Computed values

| Formula | Symmetry | System | Method | Remark | Result | observed |
|---|---|---|---|---|---|---|
| rock-salt titanium(III) nitride | Fm-3m, No. 225 | -1.5% biaxial strain in the (001) plane | MEAM (force field) | - | min. optical phonon freq. at Γ (imag. as negative) 507.6 cm-1 | - |
| TaSbO5 | Pm, No. 6 | at 12 GPa | DFT-LDA | - | average volume per atom 11.8 Å3/atom | - |
| Heusler InAu2Y | Fm-3m, No. 225 | - | DFT (PBEsol) | - | average volume per atom 20.3 Å3/atom | volume = 20.58 Å³/atom (diffraction) |
| SbNbS4 | P3m1, No. 156 | - | SCAN | - | near-Fermi-level density of states (DOS, window half-width ≈ 0.2 eV) 0.593 states/eV per atom | - |
| ordered In0.5Al0.5N | P3m1, No. 156 | - | DFT (PBE) | - | volumetric mass density 5.326 g/cm3; average nearest-neighbor distance 1.992 Å; a-axis length 3.345 Å; lattice parameter c 16.40 Å; minimum In–neighbor distance d_min 2.107 Å | - |
| thortveitite-type indium digermanate | - | - | HSE06@PBE | - | computed energy band gap 3.75 eV | band gap = 4.43 eV |
| ordered Mg0.5Zn0.5Te | P3m1, No. 156 | - | DFT (PBEsol) | - | min. optical phonon freq. at Γ (imag. as negative) 27.78 cm-1; average high-frequency dielectric constant 7.171; isotropically averaged refractive index n(λ → ∞) 2.678 | - |
| titanium(IV) oxide | P3221, No. 154 | - | revPBE | - | computed minimum vertical band gap 3.402 eV | TiO2 (anatase, I41/amd): smallest direct gap = 3.5 eV |
| TiSeTe | - | sheet | r2SCAN+D3(BJ)-ATM | doubtful: differences from other cells or methods may come from unequal k-meshes, smearings or other settings | average in-plane Young's modulus Y_2D 54.25 N/m | - |
| Zr3Ge3N8 | R3, No. 146 | - | DFT (PBEsol) | - | average volume per atom 12.5 Å3/atom | - |
| lanthanum scandium niobium oxide LaScNb2O8 | I-4, No. 82 | - | DFT (PBEsol) | - | average volume per atom 12.2 Å3/atom | - |
| ordered Mg0.625Zn0.375S0.5Se0.5 | Cm, No. 8 | - | r2SCAN meta-GGA | - | conduction-band effective mass 0.22 mₑ | - |
| ordered ZnTe0.5Se0.5 | P-4m2, No. 115 | -1% biaxial strain in the (100) plane | HSE06@PBE | - | computed minimum vertical band gap 1.694 eV | unstrained ZnTe0.5Se0.5 (alloy, F-43m): band gap = 2.3 eV |
| ordered PbS0.5Se0.5 | R-3m, No. 166 | - | DFT-LDA | doubtful: it includes the strain energy of another functional's geometry | relative energy vs. the Pmmm polymorph -7.29 meV/atom | - |
| dysprosium manganese silicide DyMn2Si2 | I4/mmm, No. 139 | - | DFT (PBEsol) | - | net magnetization 1.64 μB/atom | saturation moment per atom = 1.31 μB (ThCr2Si2 type, powder, 4.2 K, at 20 kOe, Faraday method) |
| ordered Sn0.3125Ge0.6875 | Pmm2, No. 25 | - | DFT-LDA | - | computed energy band gap 0.00 eV | - |
| B20 NiSi | P213 | - | DFT (PBE) | - | a-axis length 4.518 Å; volumetric mass density 6.249 g/cm3; average nearest-neighbor distance 2.365 Å | NiSi (Pnma): density = 5.92 g/cm³ |
| SbNiO3 | P4mm, No. 99 | on the lattice of SbMnO3 | rev-vdW-DF2 | - | average nearest-neighbor distance 1.987 Å; average Ni-site bond length (5 nearest neighbors) 1.912 Å | - |
| Mn-Co-Pd-Ni compound MnCoPdNi | Pmm2, No. 25 | +2% biaxial strain in the (010) plane | DFT (PBEsol) | - | average volume per atom 12.4 Å3/atom | - |
| Bi2Te3 | - | sheet | DFT (PBE) | - | electron affinity χ 4.51 eV | - |
| NbSiC2 | P3m1 | - | DFT (PBEsol) | - | average volume per atom 12.1 Å3/atom | - |
| Mg6LaPt | Amm2 | at 1.5 GPa | SevenNet-0 (machine-learned potential) | - | average volume per atom 22.5 Å3/atom | - |
| tantalum vanadium chromium carbide TaVCrC | P-3m1, No. 164 | at 3 GPa | DFT-LDA | - | (V − V_0)/V_0 -1.142 % | - |
| Be4CdS3Se2 | R3m, No. 160 | - | PET-MAD-S 1.6 (machine-learned potential) | without LO-TO splitting | highest Γ-point phonon frequency 644 cm-1 | - |